Calculated properties

TiAs [F-43m] by DFT (PBE) → calculated band gap E$_{g}$ 0.00 eV [experiment: TiAs (P63/mmc): band gap 0 eV (metallic, no gap)]
ordered Ge$_{0.75}$Sn$_{0.25}$ [P$\bar{3}$m1] by SevenNet-l3i5 (machine-learned potential) → mean atomic volume 26.7 A^3/atom
ordered Hf$_{0.5}$Zr$_{0.5}$Cr$_{2}$N$_{3}$ [P3m1] by RPBE → calculated band gap E$_{g}$ 0.00 eV
LiNbO3-type magnesium metastannate, uniaxial [0001] strain of -3%, laterally clamped by DFT (PBE) → strain energy 7.648 meV/atom, stress along the uniaxial loading direction (positive for tension) -7.405 GPa
w-BN [P63mc] by DFT-LDA → hole effective mass (harmonic mean over directions) 0.699 m_0
lithium bismuth sulfide LiBiS$_{2}$ [P4/mmm], +1.5% biaxial strain parallel to (001) by CHGNet 0.3.0 (machine-learned potential) → mean atomic volume 22.7 A^3/atom
Al3P2As [P3m1], -2.4% biaxial strain in the (0001) plane by DFT (PBEsol) → unit-cell edge length a 3.823 Å, lattice constant c 9.730 Å, crystallographic density D$_{x}$ 2.937 g/cm^3, average nearest-neighbor distance 2.361 Å, shortest center-to-vertex distance in the P coordination polyhedron 2.352 Å, maximum first-shell bond length around phosphorus 2.367 Å
Ir-Pt-Ni-Al compound Ir$_{2}$PtNiAl$_{4}$ [Pm] by DFT (PBEsol) → crystallographic density D$_{x}$ 11.40 g/cm^3, average nearest-neighbor distance 2.504 Å, unit-cell edge length a 5.209 Å, b 3.981 Å, lattice constant c 5.558 Å, conventional unit cell angle β 109.4 deg
WMoS3Se [P3m1], -1% biaxial strain in the (0001) plane by GW (G0W0 from PBEsol) → calculated smallest valence-to-conduction band gap at the same k-point 2.267 eV
La5YO9 [R3] by DFT (PBE) → mean atomic volume 16.2 A^3/atom
Si$_{4}$C$_{3}$Ge [P3m1] by rev-vdW-DF2 → mean atomic volume 13.4 A^3/atom
gamma-TiCu [P4/nmm], at 16 GPa by DFT (PBE) → mean atomic volume 13.1 A^3/atom [experiment: TiCu (P4/nmm) at ambient pressure: volume 14.22 Å³/atom (diffraction)]
K2NiGaF7 [Imma] by PBE+U → unit-cell edge length a 7.577 Å, b 10.60 Å, lattice constant c 8.018 Å
α-quartz silica by DFT-LDA → calculated smallest valence-to-conduction band gap at the same k-point 6.029 eV [experiment: SiO2 (P42/mnm): optical gap 8.75 eV (single crystal, 290 K, optical absorption threshold)]
Ru-Co-Ni-Al compound RuCoNiAl$_{6}$ [P3m1] by SCAN → DOS within ~0.2 eV of E$_{F}$ 0.486 states/eV per atom
calcium lead telluride CaPbTe$_{2}$ [P4/mmm] by DFT (PBE) → electron effective mass 0.14 m_0
strontium titanate [P4mm] by DFT (PBEsol) → mean atomic volume 11.8 A^3/atom [experiment: SrTiO3 (Pm-3m): volume 11.91 Å³/atom (diffraction)]
NbAs [P-6m2] by PW91 → DOS within ~0.2 eV of E$_{F}$ 0.213 states/eV per atom
LuScSi$_{2}$O$_{7}$ [C2], external pressure of 8 GPa by PW91 (remark: doubtful) → hole effective mass (harmonic mean over directions) 2.507 m_0
MgCu2 [I4/mmm], -1.5% uniaxial strain along [100] by DFT (PBE) → mean atomic volume 14.4 A^3/atom [experiment: unstrained MgCu2 (Fd-3m): volume 14.42 Å³/atom (diffraction)]
ordered Cs$_{0.5}$Rb$_{0.5}$Cl [P4/mmm] by PBE+D3(BJ) → Voigt–Reuss–Hill shear modulus 10.84 GPa, isotropic Young's modulus in the Voigt–Reuss–Hill (VRH) scheme 27.12 GPa, elastic modulus C$_{11}$ 31.79 GPa, elastic modulus C$_{12}$ 15.22 GPa, elastic modulus C$_{13}$ 7.45 GPa
ordered Mg$_{0.75}$Zn$_{0.25}$Se [P3m1] by PET-OMAD-S (machine-learned potential) → mean atomic volume 25.2 A^3/atom
magnesium tin cadmium oxide MgSn$_{3}$Cd$_{2}$O$_{6}$ [P4mm], external pressure of 3 GPa by rev-vdW-DF2 → hole effective mass (harmonic mean over directions) 0.782 m_0
TaAsCl, 2D sheet, uniaxial strain of +3.2% parallel to the shortest primitive vector, no Poisson relaxation by PET-MAD-S 1.6 (machine-learned potential) → lowest zone-center optical phonon frequency (negative if imaginary) 134.7 cm-1
ZrPt$_{3}$Se$_{5}$Te$_{3}$ [P3m1] by rev-vdW-DF2 → unit-cell edge length a 3.881 Å, lattice constant c 21.81 Å, crystallographic density D$_{x}$ 8.486 g/cm^3, average nearest-neighbor distance 2.643 Å
Ge2C3 [R-3m], at 1.5 GPa by DFT-LDA → mean atomic volume 10.4 A^3/atom
Fe-Co-Pt-Ni compound Fe$_{3}$CoPt$_{4}$Ni$_{4}$ [Pmm2], uniaxial [100] strain of +2%, laterally clamped by DFT (PBE) → DOS within ~0.4 eV of E$_{F}$ 0.951 states/eV per atom, spin polarization near E$_{F}$ -53.98 %, maximum atom-resolved spin moment 3.106 Bohr magnetons, strain energy 4.389 meV/atom, stress along the uniaxial loading direction (positive for tension) 5.472 GPa
Sn$_{2}$GeMgO$_{4}$, 2D sheet by DFT (PBEsol) → average nearest-neighbor distance 2.025 Å, thickness t measured between outermost atomic centres 2.349 Å, unit-cell edge length a 4.004 Å, b 7.063 Å, Mg-site bond length averaged over the 4 nearest neighbours 1.985 Å
ordered Sn$_{0.25}$Ge$_{0.25}$Si$_{0.5}$O$_{2}$ [Cmm2] by DFT (PBEsol) → compression modulus 246 GPa
barium strontium titanium oxide BaSr$_{2}$Ti$_{3}$O$_{9}$ [P4/mmm], -1.6% biaxial strain parallel to (001) by optB88-vdW → calculated band gap E$_{g}$ 1.77 eV
hafnium molybdenum nitride HfMoN$_{2}$ [P$\bar{6}$m2] by PET-MAD-S 1.6 (machine-learned potential) → compression modulus 237 GPa
Fe$_{3}$SSe$_{2}$ [P6$_{3}$/mmc] by DFT (PBE) → mean atomic volume 15.4 A^3/atom